Crystal & Symmetry & Case & Functional & Result & observed \\
\hline
KNa5As2 & Immm & - & r2SCAN+rVV10 & energy of formation -0.47 eV per atom & - \\
Bi$_2$Te$_3$ & No. 70 & - & r2SCAN+rVV10 & theoretical band gap 0.33 eV & Bi2Te3 (rhombohedral, R-3m): band gap 0.14 eV \\
Mn$_6$In$_2$B & No. 225 & - & r²SCAN & volume 15.2 Å³ per atom & - \\
AcB6 & Pm-3m & - & r²SCAN & shear modulus 157 GPa; Young's modulus 364 GPa & - \\
Sr$_2$ThIr$_8$PbGe$_6$Si$_2$ & No. 99 & - & r²SCAN & density 11.88 g/cm³; energy above competing phases 58 meV/atom; cohesive energy 5.77 eV/atom; states at Fermi level 0.32 per eV per atom & - \\
TiNbV$_2$O$_9$F & No. 85 & - & r2SCAN+U+rVV10 & energy of formation -2.75 eV per atom & - \\
MgHf(BO$_3$)$_2$ & No. 148 & neutral O monovacancy & r2SCAN with the RPA's correction & energy of a vacancy of O with the RPA's correction 6.97 eV & - \\
KCu$_3$Ni$_3$Sc(P$_2$O$_7$)$_4$ & No. 3 & - & r2SCAN+U & energy of formation -2.21 eV per atom & - \\
PdSe & No. 194 & - & r²SCAN & volume 18.4 Å³ per atom & PdSe (P42/mbc): volume 19.50 Å³/atom (153 K, diffraction) \\
Ti$_2$Ga$_5$Ge & No. 115 & - & r²SCAN & bulk modulus 113 GPa & - \\
Ca3Ag6As4S12 & R3 & - & r²SCAN & bulk modulus 34 GPa & - \\
TaPt & No. 129 & - & r²SCAN & volume 16.7 Å³ per atom & - \\
Ti$_6$CN$_5$ & No. 12 & (131) slab & r²SCAN & work function 2.92 eV & - \\
RuOsSi$_3$ & No. 60 & - & r²SCAN & net moment 0.00 μB per atom & - \\
Ca$_6$Sb$_2$Te$_3$ & No. 12 & - & HSE & theoretical band gap 1.18 eV & - \\
BaCaCo$_2$Si$_2$ & No. 51 & - & r²SCAN & energy of formation -0.43 eV per atom & - \\
Ti3KSi3As3 & Fmmm, no. 69 & - & r²SCAN & theoretical band gap 0.00 eV & - \\
Ba4Ce4O11(O2) & Pm & - & r²SCAN & bulk modulus 116 GPa & - \\
Y$_2$MgNSe$_2$F & No. 11 & - & HSE & theoretical least direct gap 3.40 eV & - \\
Li$_2$VS$_2$ & No. 164 & - & r²SCAN & density 2.79 g/cm³; energy above competing phases 73 meV/atom; cohesive energy 4.11 eV/atom & - \\
PtCd & P4/mmm & (201) surface & r²SCAN & surface energy 1.30 J/m² & - \\
Fe$_2$Sb & No. 164 & (0001) slab, slab: large & RPBE & adsorption energy of H by RPBE -0.49 eV; adsorption energy of Cl by RPBE -1.18 eV; adsorption energy of H less that of Cl by RPBE 0.69 eV & - \\
TiMnCo & No. 63 & - & r²SCAN & largest atomic moment 2.99 μB; magnetisation 0.92 T; size of the spin polarisation at Fermi level 39 %; lead of parallel spins over the best other order 122 meV per magnetic atom & - \\
Ba$_2$AgO$_3$ & No. 63 & - & r²SCAN & net moment 0.00 μB per atom & - \\